Calculations on wurtzite GaAs in P6₃mc, #186 with HSE06@PBE yield a calculated minimum direct band gap of 1.117 eV. As measured, GaAs (zincblende, F-43m) has a band gap of 1.42 eV (297 K, earlier measurement quoted from literature).

With r²SCAN, we obtain for a nanosheet of rhombohedral Zn₂PBr in R3m, #160 (2 monolayers) a calculated minimum direct band gap of 0.449 eV.